{"formula": "tetragonal TiCo2Sn", "sg": "P4/mmm, no. 123", "xc": "HSE06", "remark": "doubtful", "density of states within about 0.2 eV of the Fermi level [states/eV per atom]": 0.149, "spin polarisation near the Fermi level [%]": 59.60, "largest spin moment on one atom [μB]": 1.536, "observed": "TiCo2Sn (Fm-3m): ordered moment 1.03 μB (for Co, Moment per Co)"}
{"formula": "monoclinic Ni3Pd3Sn2", "sg": "P21/m, no. 11", "case": "+4.5% shear strain between [001] and [010]", "xc": "SG4", "density of states within about 0.4 eV of the Fermi level [states/eV per atom]": 0.698, "energy relative to the unstrained cell [meV/atom]": 5.819, "shear stress [GPa]": 2.844}